orthorhombic ordered Sn₀.₅Si₀.₅O₂ [Pmmm], under an applied pressure of 5 GPa / GGA-PBEsol / calculated lowest direct bandgap 1.962 eV
PbSnS2 [R-3m] / r2SCAN meta-GGA (remark: doubtful: the gap is so narrow that the bands may be crossed or inverted) / calculated lowest direct bandgap 0.054 eV
trigonal In₄YSc₃N₈ [P3m1] / LAK / calculated lowest direct bandgap 1.570 eV
w-BN [P63mc], +2% uniaxial strain along [11-20] / DFT-LDA / calculated lowest direct bandgap 7.864 eV [experiment: BN (hexagonal (layered), P63/mmc): smallest direct gap 6.42 eV (film, 300 K, photocurrent excitation spectroscopy)]